{"formula": "tetragonal AgLaO8W2", "sg": "No. 82", "xc": "GGA-PBEsol", "V/N [Å^3/atom]": 13.7}
{"formula": "rhombohedral O9Se4", "sg": "No. 148", "case": "(0001) plane strained biaxially by -2%", "xc": "r2SCAN+D3(BJ)", "strain along the (0001) plane normal [%]": 0.909}
{"formula": "NaNO2", "sg": "Imm2", "xc": "HSE", "theoretical bandgap [eV]": 4.48, "experiment": "optical gap = 3.14 eV (single crystal, 298 K, approximate, optical absorption edge)"}
{"formula": "tetragonal Hg4MgSe4Te", "sg": "No. 119", "xc": "HISS+SOC", "theoretical direct band gap [eV]": 0.381}
{"formula": "Ti3MoSi2", "sg": "P-3m1", "case": "on the lattice of Ti3MoAl2", "xc": "HISS", "theoretical bandgap [eV]": 0.00}
{"formula": "rhombohedral AlO3Y", "sg": "No. 148", "xc": "WC", "hole effective mass (harmonic mean over directions) [m₀]": 1.664}
{"formula": "Cu2ZnGeSe2S2", "sg": "C2", "xc": "HSE", "mixing enthalpy with respect to I-42m Cu2ZnGeSe4 and I-42m Cu2ZnGeS4 [meV per atom]": 4.428}
{"formula": "ZnLa2SiO6", "sg": "R-3", "xc": "HSE06+BSE", "n at 589 nm including e–h interaction": 2.174}
{"formula": "orthorhombic CaO6SrZr2", "sg": "No. 44", "xc": "HSE", "V/N [Å^3/atom]": 13.4}
{"formula": "KRb4CuO2Se", "sg": "P4/mmm", "xc": "r²SCAN", "remark": "doubtful", "hole effective mass (harmonic mean over directions) [m₀]": 2.775}
{"formula": "chalcopyrite MgN2Si", "case": "(001) plane strained biaxially by +2%", "xc": "GGA-PBEsol", "elastic strain energy [meV per atom]": 3.911, "average of the two in-plane principal stresses (tension taken as positive) [GPa]": 2.950}
{"formula": "tetragonal Be2HgS4Zn", "sg": "No. 111", "case": "(001) plane strained biaxially by +1%", "xc": "r²SCAN", "elastic strain energy [meV per atom]": 1.186, "average of the two in-plane principal stresses (tension taken as positive) [GPa]": 1.030}
{"formula": "Cd2SeS", "sg": "P3m1", "case": "3 + 3 superlattice", "xc": "r²SCAN", "remark": "doubtful: the k-mesh, or the interpolation on it, may be too coarse", "orientation-averaged phonon thermal conductivity at 300 K [W/m-K]": 6.242, "lattice thermal conductivity perpendicular to the c axis at 300 K [W/m-K]": 6.805, "κ_L,c(300 K) [W/m-K]": 5.115, "mean κ_lat of the monoisotopic crystal at T = 300 K [W/m-K]": 6.397}
{"formula": "LaHBrI", "sg": "R3m", "case": "at 2 GPa", "xc": "r2SCAN+D3(BJ)", "theoretical direct band gap [eV]": 3.656}
{"formula": "tetragonal BiGaGe2", "sg": "No. 122", "case": "at the lattice parameters of GaGe2Sb", "xc": "r²SCAN", "DOS near E_F (about ±0.2 eV) [states/eV per atom]": 0.053}
{"formula": "SrZrAu2", "sg": "P4/mmm", "xc": "PET-OMat-S (machine-learned potential)", "polycrystalline shear modulus in the Voigt-Reuss-Hill approximation [GPa]": 23.98, "E_Hill [GPa]": 63.96, "c11 [GPa]": 86.51, "c12 [GPa]": 55.63, "c13 [GPa]": 44.78, "c33 [GPa]": 116.0}
{"formula": "tetragonal AuCu3Pd2", "sg": "No. 123", "xc": "WC", "DOS near E_F (about ±0.2 eV) [states/eV per atom]": 0.283}
{"formula": "trigonal CaMg2O8P2", "sg": "No. 147", "xc": "GGA-PBEsol", "lowest zone-centre optic mode frequency (negative when imaginary) [cm-1]": 80.16, "one-third of the trace of the high-frequency dielectric tensor": 2.539, "direction-averaged n(0)": 1.593, "linear birefringence (e-ray index minus o-ray index)": 0.002}
{"formula": "tetragonal Ga5IrZr", "sg": "No. 123", "xc": "r2SCAN+SOC", "DOS near E_F (about ±0.2 eV) [states/eV per atom]": 0.344}
{"formula": "tetragonal Ca2N2Ru", "sg": "No. 139", "xc": "SevenNet-l3i5 (machine-learned potential)", "formation enthalpy [eV/atom]": -0.58}
{"formula": "Hf3TiCN3", "sg": "Pmmm", "xc": "MACE-MPA-0 (machine-learned potential)", "polycrystalline shear modulus in the Voigt-Reuss-Hill approximation [GPa]": 174.2, "E_Hill [GPa]": 433.9, "ν_VRH": 0.245, "polycrystalline longitudinal elastic wave velocity v_l [km/s]": 6.652, "transverse acoustic velocity v_T in polycrystalline form [km/s]": 3.863, "elastic Debye temperature θ_D [K]": 568.1}
{"formula": "trigonal Al2AsGa2P3", "sg": "No. 156", "xc": "r²SCAN", "total (electronic + ionic) dielectric constant": 10.7}
{"formula": "rhombohedral Lu2N", "sg": "No. 166", "xc": "rVV10", "DOS near E_F (about ±0.2 eV) [states/eV per atom]": 0.769, "polycrystalline shear modulus in the Voigt-Reuss-Hill approximation [GPa]": 45.52, "E_Hill [GPa]": 117.7, "c11 [GPa]": 196.2, "c12 [GPa]": 58.85, "c13 [GPa]": 39.87}
{"formula": "Ni2SiO4", "sg": "Fd-3m", "case": "+0.8% biaxial strain in the (110) plane", "xc": "GGA-PBEsol", "V/N [Å^3/atom]": 9.3, "experiment": "unstrained Ni2SiO4 (Fd-3m): volume = 9.30 Å³/atom (296 K, diffraction)"}